Formula & Space group & Case & Functional & Remark & Result & experiment \\
\hline
RbPSe$_6$ & Pca2$_1$, no. 29 & - & GGA-PBEsol & - & theoretical minimum vertical gap between the valence and conduction bands 1.76 eV & - \\
defect stannite HgIn$_2$Te$_4$ & - & structure from r2SCAN with the rVV10 vdW correction & G0W0 and the Wannier-Mott model, for the lowest exciton, which may be dark or indirect & with the binding by the Wannier–Mott model & theoretical E$_g$ (optical) 1.33 eV & band gap 0.9 eV (defect stannite, single crystal, 300 K, direct, E perpendicular to c, electroreflectance) \\
skutterudite cobalt triarsenide & - & - & AM05 & without LO-TO splitting & highest-frequency Γ mode without LO–TO splitting 326 1/cm & - \\
rock-salt magnesium sulphide & - & - & BEEF-vdW & - & B$_0$ 74 GPa & bulk modulus 78.9 GPa (powder, high-pressure equation of state) \\
brucite magnesium dihydroxide & - & - & rVV10 & - & B$_0$ 55 GPa & bulk modulus 39.6 GPa (brucite) \\
AlB2-type vanadium diboride & P6/mmm, no. 191 & - & PBE+D3 & - & net spin moment 0.0 μB per atom & - \\
SrB6 & Pm-3m & - & B3LYP & - & theoretical E$_g$ 1.0 eV & band gap 1.0 eV (cubic hexaboride (CaB6 type), 20 K, ARPES) \\
triclinic copper(II) tungstate & P-1, no. 2 & - & r2SCAN+D3 & - & orientation-averaged shear modulus G 60.3 GPa; E (polycrystalline average) 156 GPa; isotropic Poisson's ratio 0.296; elastic stiffness coefficient c$_{11}$ 202 GPa; elastic stiffness coefficient c$_{12}$ 114 GPa; elastic stiffness coefficient c$_{13}$ 112 GPa & - \\
FeGe(OH)6 & P1 & - & r2SCAN+U & - & local spin moment on Fe 3.52 μB & - \\
ErPdBi & F-43m & - & revTPSS & - & atomic volume 24 Å^3/atom & - \\
Co$_3$Al$_2$Si$_3$O$_{12}$ & Ia-3d, no. 230 & - & HSE & - & orientation-averaged shear modulus G 90.2 GPa; E (polycrystalline average) 232 GPa; isotropic Poisson's ratio 0.286; elastic stiffness coefficient c$_{11}$ 306 GPa; elastic stiffness coefficient c$_{12}$ 118 GPa; elastic stiffness coefficient c$_{13}$ 118 GPa & - \\
Zr5Pb3 & P63/mcm & - & optB86b-vdW & - & ΔE$_f$ -0.3 eV atom⁻¹ & formation enthalpy -404 kJ/mol (give or take 0.032, by direct synthesis calorimetry) \\
Ta$_4$AlC$_3$ MAX phase & - & - & r2SCAN0 & - & elastic stiffness coefficient c$_{33}$ 393 GPa; elastic stiffness coefficient c$_{44}$ 198 GPa; elastic stiffness coefficient c$_{66}$ 152 GPa & - \\
Sr$_2$SnS$_3$F$_2$ & Pnma, no. 62 & - & B3LYP & - & theoretical minimum vertical gap between the valence and conduction bands 3.45 eV & - \\
C15 LuRh$_2$ & - & - & BLYP & - & net spin moment 0.0 μB per atom & - \\
Cs$_3$Bi$_2$I$_6$Cl$_3$ & P-3m1, no. 164 & structure from r2SCAN with the rVV10 vdW correction & G0W0 from HSE06 & - & theoretical E$_g$ 3.6 eV & optical gap 2.07 eV \\